First-principles data

Al₂S₃ (dialuminum trisulfide) (space group #167) by HSE06 => calculated band gap E_g 3.40 eV [experiment: Al2S3 (α, P61): band gap 4.1 eV (300 K)]
ordered Cs₀.₅K₁.₅PO₃F (space group #31) by HSE06@PBE => calculated band gap E_g 6.22 eV
SnGe (space group F-43m), (110) surface, 6.6 Å film, hydrogen-capped by PBE => calculated band gap E_g 0.86 eV
CsCl-type ruthenium monoaluminide (110) surface, 17.0 Å film by PBEsol => calculated band gap E_g 0.00 eV [experiment: bulk RuAl (Pm-3m): band gap 0 eV (metallic, no gap)]
ordered CsI₀.₅Br₀.₅ (space group #123) by HSE06 => calculated band gap E_g 5.09 eV
GeSb₂SeTe₃ (space group #160) by LDA => calculated band gap E_g 0.17 eV
LiF, (001) film, about 10 Å thick, with Na for the outermost Li by LDA (remark: doubtful) => calculated band gap E_g 6.59 eV
ScGa (space group Pm-3m), (110) surface, 9.5 Å film by r2SCAN => calculated band gap E_g 0.00 eV
Na8SeS3 (space group Pm-3m) by HSE06@PBE => calculated band gap E_g 3.33 eV
CuAu I (110) surface, 6.2 Å film by r2SCAN => calculated band gap E_g 0.00 eV
CrB-type strontium monosilicide (001) surface, 16.2 Å film by PBE+rVV10L => calculated band gap E_g 0.00 eV
Cs₂SiF₆ (cesium silicofluoride) (space group #225), (110) facet, 6.3 Å film by HSE06@PBE => calculated band gap E_g 8.52 eV